Simulation summary

Calculations on Ca2PH (R-3m) with DFT-HSE06 yield a theoretical least direct gap of 2.10 eV. Calculations on MgAs2 (No. 98) with DFT-HSE06 yield a theoretical least direct gap of 1.50 eV. With DFT-HSE06, we obtain for K2Te3 (Pnma) a theoretical least direct gap of 1.52 eV. Calculations on NaAgAl2Se4 (I-4) with DFT-HSE06 yield a theoretical least direct gap of 2.90 eV and a theoretical band gap with spin-orbit coupling of 2.79 eV. With r2SCAN+rVV10, we obtain for CaZn2As2 (P-3m1) a theoretical least direct gap of 0.89 eV. Calculations on Cd3O2S (No. 9) with DFT-HSE06 yield a theoretical least direct gap of 1.15 eV, a density of 5.90 g/cm³ and an energy above competing phases of 52 meV/atom. With DFT-HSE06, we obtain for Mg3MnTe4 (No. 121) a theoretical least direct gap of 3.16 eV. Calculations on Ag2ZnGeTe4 (No. 82) with DFT-HSE06 yield a theoretical least direct gap of 0.86 eV. Calculations on Li3Co2FeO6 (C2/m) with r2SCAN+U yield a theoretical least direct gap of 2.79 eV. Calculations on Cs3TlF6 (No. 139) with DFT-HSE06 yield a theoretical least direct gap of 5.92 eV. Calculations on SrYScTe4 (No. 62) with DFT-HSE06 yield a theoretical least direct gap of 1.23 eV. With DFT-HSE06, we obtain for ZnInAlO4 (Cmcm) a theoretical least direct gap of 3.51 eV. With DFT-HSE06, we obtain for Sr3Al2As4 (No. 15) a theoretical least direct gap of 1.78 eV and a theoretical band gap with spin-orbit coupling of 1.74 eV. Calculations on Ca2Fe7O11 (No. 12) with r2SCANh yield a theoretical least direct gap of 1.06 eV, a density of 5.15 g/cm³ and an energy above competing phases of 22 meV/atom. With DFT-HSE06, we obtain for Li2TiTeO6 (No. 34) a theoretical least direct gap of 4.23 eV. Experiment gives Li2TiTeO6 (Pnn2) a band gap of 3.67 eV. Calculations on orthorhombic antimony(III) oxide (No. 56) with DFT-HSE06 yield a theoretical least direct gap of 3.19 eV. Measurements on it find an optical gap of 3.3 eV (orthorhombic).